| formula | symmetry | case | functional | remark | top zone-centre optical mode [1/cm] | measured |
|---|---|---|---|---|---|---|
| tetragonal Au<sub>3</sub>In | #123 | - | DFT-LDA | without LO-TO splitting | 174 | - |
| α′-Ag3In | Pm-3m | -0.5% uniaxial strain along [111] | HSE06 hybrid DFT | doubtful: the k-mesh, or the interpolation on it, may be too coarse; without LO-TO splitting | 146 | - |
| tetragonal PtS | #84 | uniaxial strain ε = -4.5% along [110] | PET-MAD-S 1.6 (machine-learned potential) | without LO-TO splitting | 442 | - |
| rhombohedral Bi | - | uniaxial strain ε = +3% along [1-100] | HSE12s | without LO-TO splitting | 114 | unstrained Bi (rhombohedral, R-3m): highest zone-centre phonon 90 cm⁻¹ (single crystal, 300 K, Raman scattering) |
| monoclinic Sn<sub>2</sub>Ge<sub>3</sub>S<sub>2</sub>Te<sub>3</sub> | #8 | uniaxial strain ε = +0.5% along [100] | r2SCAN meta-GGA | without LO-TO splitting | 254 | - |
| rhombohedral Y<sub>2</sub>Ru<sub>3</sub>Pt | #166 | - | r2SCAN meta-GGA | without LO-TO splitting | 248 | - |
| monoclinic Pb<sub>6</sub>S<sub>3</sub>SeTe<sub>2</sub> | #12 | shear strain of +5.4% between the [010] and [100] directions | r2SCAN meta-GGA | without LO-TO splitting | 199 | - |
| rutile GeO<sub>2</sub> | #136 | shear strain of +4.5% between the [001] and [110] directions | DFT-LDA | without LO-TO splitting | 842 | unstrained GeO2 (rutile-type, P42/mnm): highest zone-centre phonon 873 cm⁻¹ (300 K, micro-Raman spectroscopy) |
| Si2CGe | P-4m2 | -1.5% uniaxial strain along [100], other dimensions held | DFT (PBEsol) | without LO-TO splitting | 646 | - |
| Cu4Ni2Sn3Sb3 | R32 | +3% biaxial strain in the (11-20) plane | r2SCAN meta-GGA | without LO-TO splitting | 209 | - |
| tetragonal Ta<sub>2</sub>Ge<sub>3</sub> | #139 | - | DFT (PBEsol) | without LO-TO splitting | 198 | - |
| Pt6SiGe3 | C2/m | -0.8% uniaxial strain along [100] | PET-OMAD-S (machine-learned potential) | without LO-TO splitting | 270 | - |